Simulation summary

We ran r2SCAN on copper silver niobium oxide (Cu3AgNb4O12) (P1) (at 2.5 GPa) and found that its longest distance from O to its first shell of neighbours is 2.231 Å and its change in volume is -1.343 %. We ran LDA on Ge1 S2 Sn1 (P4/mmm) and found that its lowest optical phonon at the zone centre (negative if imaginary) is -141.1 cm⁻¹. When intermetallic Mn3Pd4In (I4/mmm) is calculated with PBEsol+DMFT (remark: not the ground state), the calculated band gap is 0.00 eV. When intermetallic BaRh2Sn (P63/mmc) (-3% biaxial strain in the (10-10) plane) is calculated with PBEsol, the energy relative to the unstrained cell is 15.90 meV/atom. When intermetallic La2Ir3CuGa4 (P-4m2) (-1% biaxial strain in the (110) plane) is calculated with optB88-vdW, the density of states within about 0.2 eV of the Fermi level is 0.717 states/eV per atom. We ran rVV10 on technetium fluoride (TcF6) (R-3) and found that its volume is 13.6 Å³ per atom. When silver tin bismuth arsenide (Ag12Sn2BiAs) (I4/mmm) is calculated with MACE-MPA-0 (machine-learned potential), the shear modulus (Hill average) is 15.07 GPa, the Young's modulus (Hill average) is 42.14 GPa, the elastic constant C11 is 88.85 GPa, the elastic constant C12 is 54.77 GPa, the elastic constant C13 is 62.45 GPa and the elastic constant C33 is 83.38 GPa. We ran MN12-SX on gallium sulfide (GaS) (R-3m) (+1% biaxial strain in the (10-10) plane) and found that its calculated band gap is 2.61 eV. Experimentally, GaS (3-layer polytype, R-3m) has a band gap of 2.55 eV (film, room-temperature photoluminescence). We ran r²SCAN+rVV10 on beta-SnSe and found that its volume is 26.6 Å³ per atom. In the lab, SnSe (Fm-3m) shows a volume of 27.27 Å³/atom (diffraction). We ran rev-vdW-DF2 on C2 Hg1 N2 (I-42d) (at 4 GPa) and found that its hole mass (harmonic mean over directions) is 2.743 m_e. We ran r2SCAN on Cd3 Mg2 Se3 Te2 (R3m) and found that its hole mass (harmonic mean over directions) is 0.350 m_e. When intermetallic PtPd2Cu (P4/mmm) is calculated with PET-MAD-S 1.6 (machine-learned potential), the lowest optical phonon at the zone centre (negative if imaginary) is 126.4 cm⁻¹. We ran PET-OMat-S (machine-learned potential) on TiCu4Al3 (P4/mmm) (remark: doubtful: it relaxed to a cell whose proportions differ from the given one's by over 8%) and found that its shear modulus (Hill average) is 40.14 GPa, its Young's modulus (Hill average) is 108.5 GPa, its elastic constant C11 is 148.4 GPa, its elastic constant C12 is 112.1 GPa, its elastic constant C13 is 113.2 GPa and its elastic constant C33 is 129.4 GPa. When Fe3Ni5 (P4/mmm) (at 6 GPa) is calculated with EAM (force field), the volume is 10.2 Å³ per atom. When lead copper titanium hydride (PbCuTiH6) (F-43m) is calculated with AM05 (remark: doubtful: it includes the strain energy of another functional's geometry), the energy of formation is 0.28 eV per atom. When Al1 As1 S1 Si1 (P3m1) (-1% biaxial strain in the (0001) plane) is calculated with RS-DDH, the calculated smallest direct gap is 2.870 eV and the median energy of the optical transitions is 5.734 eV. We ran PBEsol+DMFT on vanadium telluride (VTe) (Cmcm) (+2% biaxial strain in the (001) plane) and found that its calculated band gap is 0.00 eV. When intermetallic Gd3Cd7 (Cmmm) is calculated with HSEsol, the volume is 23.3 Å³ per atom. We ran PBEsol on intermetallic W4NbMo5 (P4/mmm) and found that its volume is 15.6 Å³ per atom. We ran LDA on Co (Fm-3m) (-1% uniaxial strain along [001]) and found that its density of states within about 0.2 eV of the Fermi level is 1.324 states/eV per atom, its mean Fermi velocity is 3.336 10⁵ m/s, its spin polarisation near the Fermi level is -46.72 %, its largest spin moment on one atom is 1.483 μB, its energy relative to the unstrained cell is 0.752 meV/atom and its uniaxial stress, positive in tension is -2.207 GPa. In experiments on Co (cubic close-packed (fcc), nanocrystalline, Fm-3m), the ordered moment is 1.8 μB (film, 21.6 nm, for Co, 300 K, SQUID magnetometry). We ran TASK on C10H12N4O5S (P1) (remark: doubtful) and found that its hole mass (harmonic mean over directions) is 5.229 m_e. We ran BEEF-vdW on Zr8V (I4/mmm) (remark: not the ground state; doubtful) and found that its density of states within about 0.2 eV of the Fermi level is 1.656 states/eV per atom. We ran r2SCAN on cadmium tin mercury selenide (CdSn2HgSe4) (P2/m) (on the lattice of MgSn2HgSe4) and found that its density of states within about 0.2 eV of the Fermi level is 0.241 states/eV per atom. We ran PET-OMAD-S (machine-learned potential) on V2MoO8 (Cmm2) (+2% biaxial strain in the (010) plane) and found that its volume is 13.3 Å³ per atom. As measured, unstrained V2MoO8 (Cmm2) has a volume of 13.18 Å³/atom (diffraction).